DFT results

Q: What does DFT (PBEsol) give for orthorhombic barium peroxide (Cmcm) (-2.4% uniaxial strain along [010]) (remark: doubtful)?
A: The unit-cell edge length a is 6.077 Å, the lattice constant b is 7.534 Å and the strain averaged over the two transverse directions is 0.665 %.

Task: estimate the DFT-LDA result for rhombohedral F6FeRb (R-3m).
Answer: magnetization M 0.38 μ_B/atom

Task: estimate the EV93 result for LuGaNb2O8 (Cm).
Answer: theoretical bandgap 3.49 eV

Task: estimate the DFT (r2SCAN) result for monoclinic ordered Ba0.5Sr1.5MgSb0.5As1.5 (Cm).
Answer: mean atomic volume 31.4 Å³/atom

Q: What does DFT (PBEsol) give for Y6Al5InO18 (Cm)?
A: The mean atomic volume is 11.9 Å³/atom.

Q: What does DFT (PBEsol) give for hexagonal zirconium diphosphide (P6/mmm)?
A: The lowest ω_opt(Γ) (< 0 if imaginary) is 117.4 cm⁻¹.

Task: estimate the HSE06+D3(BJ) result for triclinic Cl2Hg3Sb2 (P-1).
Answer: electron effective mass m* 0.11 m0

Task: estimate the hybrid DFT (HSE06) result for trigonal F6In2Zr (P-3m1) (-2.4% biaxial strain in the (0001) plane).
Answer: theoretical bandgap 3.76 eV

Q: What does DFT (PBEsol) give for CuPt-ordered GaP0.5As0.5 (+0.5% biaxial strain in the (0001) plane)?
A: The E_strained − E_unstrained is 0.406 meV atom⁻¹ and the mean biaxial stress (tension positive) is 0.866 GPa.

Q: What does DFT-LDA give for orthorhombic CaSe3Sn2 (Immm) (+1.5% shear strain between [001] and [010]) (remark: without LO-TO splitting)?
A: The highest-frequency Γ mode without LO–TO splitting is 198 cm⁻¹.

Q: What does DFT (r2SCAN) give for PtZnIn (F-43m)?
A: The intrinsic resistivity at 300 K is 7.3 μΩ-cm.

Task: estimate the MS0 result for HfTi2Mo (Immm).
Answer: mean atomic volume 17.7 Å³/atom

Task: estimate the DFT (r2SCAN) result for Ca2SiO4 (P21/m).
Answer: mean atomic volume 13.1 Å³/atom
Measurements on Ca2SiO4 (P21/c) find a volume of 12.37 Å³/atom (diffraction).

Task: estimate the DFT (PBEsol) result for tetragonal AgAlZr2 (I4/mmm).
Answer: lowest ω_opt(Γ) (< 0 if imaginary) 115.3 cm⁻¹, phonon-limited in-plane resistivity ρ_ab at room temperature 22.29 μΩ-cm, e-ph resistivity at room temperature (I ∥ c) 45.04 μΩ-cm, electron-phonon coupling strength λ 0.627 and electron mean free path at room temperature 3.746 nm

Task: estimate the TASK result for monoclinic AuCsO2 (C2/m) (remark: doubtful).
Answer: electron effective mass m* 2.18 m0

Task: estimate the PBEsol+DMFT result for ZrVW4 (F-43m).
Answer: theoretical bandgap 0.00 eV

Task: estimate the DFT (PBEsol) result for tetragonal ordered Sn0.25Ge0.75 (I-42d).
Answer: formation energy 0.02 eV atom⁻¹

Task: estimate the rVV10 result for monoclinic ordered ZrS0.5SeTe0.5 (Pm).
Answer: DOS within ~0.4 eV of E_F 0.184 states/eV per atom

Q: What does MACE-MPA-0+D3(BJ) (machine-learned potential) give for monoclinic ordered AlP0.625Sb0.375 (Pm) (+1.5% biaxial strain in the (010) plane)?
A: The mean atomic volume is 23.4 Å³/atom.

Task: estimate the DFT (PBEsol) result for tetragonal BaP2Pd2 (P4/mmm).
Answer: formation energy -0.86 eV atom⁻¹

Task: estimate the rev-vdW-DF2 result for SbSeCl (R3m).
Answer: formation energy -0.60 eV atom⁻¹

Q: What does DFT (r2SCAN) give for orthorhombic Al3Co2Mn (Cmmm) (remark: not the ground state)?
A: The formation energy is -0.41 eV atom⁻¹.

Task: estimate the DFT (PBEsol) result for stishovite (silica) (P42/mnm) (-2% uniaxial strain along [100]).
Answer: lowest ω_opt(Γ) (< 0 if imaginary) 220.8 cm⁻¹, κ_l,avg (300 K) 88.45 W/(m K), in-plane (⊥ c) lattice thermal conductivity at room temperature 71.13 W/(m K), lattice thermal conductivity in the c direction at room temperature 123.1 W/(m K) and direction-averaged lattice contribution to the thermal conductivity at room temperature with every element isotopically pure 90.54 W/(m K)
Measurements on unstrained SiO2 (P42/mnm) find a thermal conductivity of 80 W/(m K) (single crystal, 295 K, time-domain thermoreflectance).

Task: estimate the HISS result for orthorhombic LuPb (Cmcm).
Answer: theoretical bandgap 0.00 eV

Task: estimate the DFT (PBEsol) result for hexagonal AlPd2Y (P63/mmc) (at 6 GPa).
Answer: lowest ω_opt(Γ) (< 0 if imaginary) 82.14 cm⁻¹

Q: What does hybrid DFT (HSE06) give for orthorhombic CuRu2W (Cmcm)?
A: The DOS within ~0.2 eV of E_F is 0.482 states/eV per atom.

Task: estimate the MACE-MPA-0 (machine-learned potential) result for triclinic LaO12Sc2Y5 (P1).
Answer: formation energy -3.69 eV atom⁻¹

Task: estimate the MACE-MPA-0 (machine-learned potential) result for orthorhombic ordered In0.75Ga0.25As0.75Sb0.25 (Pmm2) (on the lattice of In3GaP3Sb) (remark: without LO-TO splitting).
Answer: highest-frequency Γ mode without LO–TO splitting 252 cm⁻¹

Task: estimate the PET-MAD-S 1.6 (machine-learned potential) result for tetragonal ordered Rb0.5Na0.5ZnP (P4mm).
Answer: compression modulus 31 GPa

Q: What does hybrid DFT (HSE06) give for tetragonal Ge2Nb2TaZr (P4mm)?
A: The lowest ω_opt(Γ) (< 0 if imaginary) is 62.00 cm⁻¹.

Q: What does PET-OMat-S (machine-learned potential) give for Cr2InB2 (Cmmm)?
A: The formation energy is -0.15 eV atom⁻¹.

Task: estimate the DFT (PBEsol) result for CdZn3Se2Te2 (R3m) (+0.75% uniaxial strain along [11-20]).
Answer: lowest ω_opt(Γ) (< 0 if imaginary) 27.23 cm⁻¹